Crystal  Symmetry  Case  measured  Method  Remark  Total magnetic moment per atom [μ_B/atom]
Co1 Cr2 O6 Sn1  R3, #146  on the lattice of MnCr2SnO6  -  BEEF-vdW  -  0.30
ScMn2Al5  I4/mmm  +1.6% biaxial strain in the (001) plane  -  SCAN  -  0.00
Ce2Pt4ZnSn3  P-4m2  -  -  DFT (LDA)  -  0.16
CoPd  Pm-3m  -  CoPd (alloy, Fm-3m): saturation moment per atom = 1.165 μB (magnetic induction)  mBEEF  doubtful: the run may have ended in a false, metastable or unconverged electronic or spin state  1.17
Cr1 Pt3 Se8  C2/m, #12  -  -  BEEF-vdW  -  0.23
Co2PtPd  P4/mmm  spins ferromagnetic  -  LDA (VWN)  -  1.09
Sn2MnTe4  R-3m  on the lattice of Ge2MnTe4  -  r2SCAN+rVV10  -  0.56
Co6 N1  P-31m, #162  spins ferromagnetic  -  DFT (LDA)  -  1.15
Fe2 Hf1 Pd9  P4/mmm, #123  +2% biaxial strain in the (110) plane, other dimensions held  -  DFT-HSE06  -  0.76
YNiO3  Pnma  -  -  DFT-HSE06  -  0.20
NdIrSb  I41md  -  -  DFT-r2SCAN  -  1.03
Co6 Fe1 Mn5  C2/m, #12  -  -  DFT-HSE06  doubtful: it relaxed to a cell whose proportions differ from the given one's by over 8%  2.93
Co2AgCu2  I4mm  -  -  DFT-PBEsol  -  0.61
Al1 In2 O6 Ti1  R3, #146  -2% biaxial strain in the (0001) plane  -  DFT-r2SCAN  -  0.09
C5 Cr1 Mo2 Zr2  R3m, #160  +1% uniaxial strain along [0001]  -  DFT-HSE06  -  0.20
Co7 La3 Pd2  R-3m, #166  on the lattice of La3Ir7Pd2  -  optB88-vdW  -  0.69
As1 Co2 Ni9  P4/mmm, #123  -  -  MGGAC  -  0.80
Ca2 Mn1 Se3  Cmcm, #63  spins alternating (001) planes  -  DFT-HSE06  -  0.00
Mn1 Si1 Sn5 V2  C2, #5  +3.6% biaxial strain in the (001) plane  -  DFT-PBEsol  doubtful  0.13
B4 Cr1 Fe1 Nb4  P4/m, #83  -  -  DFT-r2SCAN  -  0.19
CsMnBr3  P63/mmc  -2% biaxial strain in the (0001) plane  -  DFT-r2SCAN  not the ground state  1.00
Ag6 Co1  R-3, #148  -  -  DFT-r2SCAN  -  0.29
RbIn2TiCl6  R3  +0.75% biaxial strain in the (0001) plane  -  DFT-r2SCAN  -  0.10
As4 Ba1 Ca1 Mn4  Pm, #6  -  -  DFT-r2SCAN  not the ground state  1.71
F4 Ir1  Fdd2, #43  -  -  DFT (LDA)  doubtful: the smearing may have much effect on the result  0.21
B2 Mn5  C2/c, #15  -  -  DFT-r2SCAN  doubtful  0.14
Pt4NiCu5  P4/mmm  -  -  DFT-r2SCAN  -  0.07
Mo2 Se10 Sn2 V1  P-3m1, #164  -  -  r2SCAN+rVV10  -  0.10
Al5 Mn2 Mo1  I4/mmm, #139  -  -  HSEsol  -  0.83
MnAg3Zn4  P4/mmm  -  -  DFT (LDA)  -  0.33
Cl1 Pr1 S1  P4/nmm, #129  +3.6% shear strain between [110] and [001]  -  B3LYP  -  0.67
K2MoF6  P-3m1  -  -  DFT-r2SCAN  -  0.22